First-principles data

With DFT-PBEsol, we obtain for the (10-10) facet of wurtzite indium(III) nitride in P6$_{3}$mc, hexagonal (6.1 Å slab) an ionisation energy of 5.21 eV. Calculations on ordered Sn$_{0.5}$Ge$_{0.5}$S$_{0.5}$Te$_{0.5}$ in R3m, rhombohedral with PET-MAD-S 1.6 (machine-learned potential) (remark: doubtful: it relaxed to a cell whose proportions differ from the given one's by over 8%) yield a lowest zone-center optical phonon frequency (negative if imaginary) of 50.13 1/cm. Calculations on the Al$_{Si}$ defect (next to 2 Mo, 4 Pt and 2 Si) in MoPt$_{2}$Si$_{3}$ in Pmc2$_{1}$, orthorhombic (1/12 substitution) with DFT-PBE yield a near-Fermi-level density of states (DOS, window half-width ≈ 0.4 eV) of 0.202 states/eV per atom. With rev-vdW-DF2, we obtain for a sheet of β-V2O5 in P21/m (2 layers) an ionisation energy of 9.03 eV. With PET-OMat-S+D3(BJ) (machine-learned potential), we obtain for the (110) facet of PtSiZr in F-43m, cubic (6.5 Å slab) a surface energy of 2.36 J m⁻². Calculations on L10 PdPt with DFT (LDA) (remark: doubtful) yield a near-Fermi-level density of states (DOS, window half-width ≈ 0.4 eV) of 1.469 states/eV per atom and an enthalpy of mixing ΔH$_{mix}$ with respect to pure Fm-3m platinum and Fm-3m palladium of -33.56 meV atom⁻¹. Calculations on the (0001) facet of lonsdaleite (carbon) in P6$_{3}$/mmc, hexagonal (H-capped slab of thickness 12.5 Å) with r2SCAN+D3(BJ) yield an EA of 0.43 eV. Calculations on the Vac$_{Hf}^{0}$ defect (next to 2 C and 4 N) in CHf$_{5}$N$_{4}$ in I4/m, tetragonal (cell size N$_{atoms}$ = 30) with DFT-r2SCAN yield a near-Fermi-level density of states (DOS, window half-width ≈ 0.4 eV) of 0.215 states/eV per atom. Calculations on ordered GaSe$_{0.5}$S$_{0.5}$ in R3m, rhombohedral with PBE+D3(BJ) yield a V/N of 23.2 Å3/atom. Calculations on SnPtS4 in C2/m with MS2 (remark: doubtful: it includes the strain energy of another functional's geometry) yield a formation energy from the elements of -0.43 eV per atom. With DFT-PBE, we obtain for the O$_{i}^{0}$ defect in AlGa$_{2}$N$_{3}$ in I-4m2, tetragonal (cell size N$_{atoms}$ = 30) a maximum atomic displacement in the host lattice of 0.616 angstrom. Calculations on zirconium orthogermanate (ZrGeO$_{4}$) in C2/m, monoclinic with PET-OMat-S+D3(BJ) (machine-learned potential) yield a V/N of 13.2 Å3/atom. Measurements on ZrGeO4 (I41/a) find a volume of 10.41 Å³/atom (diffraction). Calculations on the (111) facet of CoCu$_{2}$ in Fm-3m, cubic (16.0 Å slab) with MACE-MPA-0 (machine-learned potential) (remark: doubtful: the cells may differ in a second way, such as a distortion that only some of them made, so their differences needn't come from the stated change) yield a surface energy of 0.11 J m⁻². Calculations on the (010) surface of NaSc2AgO4 in C2/m (8.0 Å film) with DFT-PBEsol yield a surface energy of 1.22 J m⁻². With DFT-PBE, we obtain for the (11-20) surface of Zn5S4Se in R3m (3.9 Å film) a surface energy of 0.28 J m⁻². With WC, we obtain for the (10-10) facet of Mg$_{2}$O$_{3}$Zn in P-3m1, trigonal (7.7 Å slab) (remark: doubtful: it includes the strain energy of another functional's geometry) a surface energy of 2.76 J m⁻². With HSE06@PBE, we obtain for monoclinic AlGaO$_{3}$ in C2/m, monoclinic a calculated smallest valence-to-conduction band gap at the same k-point of 5.017 eV. Experimentally, AlGaO3 (alloy, R-3c) has a band gap of 6.45 eV (film, XPS energy-loss onset). Calculations on ordered Ga$_{0.5}$Al$_{1.5}$BP$_{3}$ in Cm, monoclinic with DFT-PBE yield a formation energy from the elements of -0.34 eV per atom. Calculations on Al substituting for Si (site 1 of 3) in 6H-SiC in P63mc (1 in 24) with RPBE (remark: doubtful: it includes the strain energy of another functional's geometry) yield an energy of substitution of 1.58 eV. Calculations on hexagonal cesium magnesium trichloride in P6$_{3}$/mmc, hexagonal with HSE06@PBE yield a calculated smallest valence-to-conduction band gap at the same k-point of 6.462 eV. Measurements on it find a band gap of 8.5 eV. With DFT-r2SCAN, we obtain for the (100) facet of silver(I) sulfide (Ag$_{2}$S) in P4$_{3}$2$_{1}$2, tetragonal (4.5 Å slab) a calculated band gap E$_{g}$ of 0.80 eV. Experimentally, bulk Ag2S (α) has a band gap of 1.0 eV (approximate). With DFT-PBE, we obtain for the (110) facet of Al$_{3}$N$_{2}$P in Cmc2$_{1}$, orthorhombic (5.0 Å slab) an avg. NN distance r$_{NN}$ of 1.938 angstrom, a distance between the top and bottom atomic planes of the slab of 4.642 angstrom and a smallest interatomic separation of 1.823 angstrom. Calculations on the Vac$_{Sb}^{0}$ defect in trisodium antimonide (Na$_{3}$Sb) in Cmcm, orthorhombic (-1.2% biaxial strain in the (11-20) plane, 32-atom supercell) with DFT-PBEsol yield an average outward displacement of the defect's nearest neighbors of 0.034 angstrom and a maximum atomic displacement in the host lattice of 0.255 angstrom. With DFT-PBE, we obtain for the Ga$_{Co}$ defect in CoNi$_{3}$O$_{4}$ in Cmmm, orthorhombic (1/4 substitution) a cell parameter a of 6.016 angstrom, a unit-cell parameter b of 8.511 angstrom, a unit-cell edge length c of 2.985 angstrom, an average bond length at the dopant site (6 nearest neighbors) of 2.026 angstrom and a lattice volume change on a per-atom basis of 0.608 %.